First-principles data

1. WMoSe2Te2 (P3m1), -1.5% biaxial strain in the (0001) plane: rev-vdW-DF2 lattice constant a 3.366 Å, lattice constant c 13.69 Å, density 8.565 g/cm³, mean distance to the nearest neighbour 2.604 Å, shortest distance from Se to its first shell of neighbours 2.544 Å, longest distance from Se to its first shell of neighbours 2.551 Å
2. tetragonal WO3 (#130): r2SCAN+rVV10 energy relative to the P-421m structure -1.55 meV/atom
3. Al3InN4 (#215), at 4.5 GPa: HSE06 computed smallest direct gap 3.887 eV
4. CdSnZnO3 (#25): PBE (remark: doubtful: it includes the strain energy of another functional's geometry) energy of formation -1.1 eV/atom
5. Sn2PO4Cl (#40), +0.8% biaxial strain in the (001) plane: PET-OMAD-S (machine-learned potential) energy relative to the unstrained cell 0.561 meV/atom, mean in-plane stress, positive in tension 0.649 GPa
6. Zn2TiMnO6 (#123): PBE (remark: doubtful) density of states within about 0.2 eV of the Fermi level 0.110 states/eV per atom, spin polarisation near the Fermi level 21.48 %
7. InGaAlP3 (#156), -1% biaxial strain in the (0001) plane: AM05 energy relative to the unstrained cell 2.380 meV/atom, mean in-plane stress, positive in tension -1.705 GPa
8. LaNbO4 (#115): PBEsol energy of formation -2.9 eV/atom
9. CdZn5S6 (#160), -1% uniaxial strain along [0001]: MACE-MPA-0 (machine-learned potential) energy relative to the unstrained cell 0.716 meV/atom, uniaxial stress, positive in tension -1.083 GPa
10. Hf2RuNi (P4/mmm), +1% biaxial strain in the (001) plane: PBEsol volume 16 Å³/atom
11. Fe2Co3Pt (#65), -2% uniaxial strain along [001]: PBEsol computed band gap 0.0 eV
12. K2NiF4-type Ca2SiO4, -1% biaxial strain in the (110) plane: PBEsol static permittivity 15
13. RuFe (#65): SevenNet-l3i5 (machine-learned potential) volume 12 Å³/atom
14. Sn2GeC (#115): SevenNet-0 (machine-learned potential) (remark: doubtful: it relaxed to a cell whose proportions differ from the given one's by over 8%) elastic constant C44 21.06 GPa, Poisson's ratio (Hill average) 0.364, Vickers hardness (empirical estimate) 2.942 GPa, longitudinal speed of sound in a polycrystal 3.879 km/s, transverse speed of sound in a polycrystal 1.792 km/s, elastic Debye temperature 214.4 K
15. ScAlN2 (#156), on the lattice of GaAlN2: GW (G0W0 from PBE) computed band gap 4.4 eV
16. cubic Laves phase LuAl2 (Fd-3m), on the lattice of ScAl2: PBE bulk modulus 108 GPa
17. HfVTi2O8 (Cmm2), +0.5% biaxial strain in the (100) plane: PET-OMat-S (machine-learned potential) volume 11 Å³/atom
18. K4TiSe4 (P-43m): HSE06 computed band gap 3.1 eV
19. BaCuSnSe4 (#107): PBEsol density 5.628 g/cm³, mean distance to the nearest neighbour 2.746 Å, lattice constant a 4.745 Å, lattice constant c 16.66 Å, mean distance from the Se site to its 2 nearest neighbours 2.657 Å
20. LiBO2 (#14): WC computed smallest direct gap 5.655 eV; vs lab value: optical gap = 7.56 eV (vacuum-UV transmission cutoff)
21. NaCs3H4 (#47): HSE06@PBE computed smallest direct gap 2.555 eV
22. BaCaTi2O6 (Amm2), +1% biaxial strain in the (001) plane: PBE lowest optical phonon at the zone centre (negative if imaginary) -72.09 cm⁻¹, mean electronic relative permittivity 5.705, long-wavelength refractive index (mean over directions) 2.389
23. Ga2S2Te (#109), at 2 GPa: PET-OMat-S+D3(BJ) (machine-learned potential) (remark: without LO-TO splitting) top optical phonon 397 cm-1
24. B2 VMn, +1.8% shear strain between [001] and [110]: PBEsol mean distance to the nearest neighbour 2.436 Å, shortest distance from Mn to its first shell of neighbours 2.436 Å, longest distance from Mn to its first shell of neighbours 2.478 Å
25. NbZr2SnO8 (Amm2): LAK (remark: doubtful) density of states within about 0.4 eV of the Fermi level 0.227 states/eV per atom
26. HfNbO4 (#4): TPSS (remark: doubtful: it includes the strain energy of another functional's geometry) energy of formation -3.0 eV/atom
27. Mg2CrB6 (#191): PET-OMat-S (machine-learned potential) volume 9 Å³/atom
28. AuInO3 (C2/c), -1% biaxial strain in the (010) plane: PBE volume 14 Å³/atom
29. AlB7N8 (#35): PBE+D3(BJ) hole mass (harmonic mean over directions) 1.681 m_e
30. 3C-Ag: PBE bulk modulus 92 GPa; vs lab value: bulk modulus = 105 GPa
31. MnTe (Fm-3m): MACE-MPA-0 (machine-learned potential) (remark: not the ground state) shear modulus (Hill average) 25.93 GPa, Young's modulus (Hill average) 65.30 GPa, elastic constant C11 91.19 GPa, elastic constant C12 22.14 GPa, elastic constant C44 21.39 GPa, Poisson's ratio (Hill average) 0.259; vs lab value: MnTe (F-43m): Young's modulus = 34 GPa (film, nanoindentation on the)
32. Pt2SSe3 (#6): PW91 density of states within about 0.4 eV of the Fermi level 0.225 states/eV per atom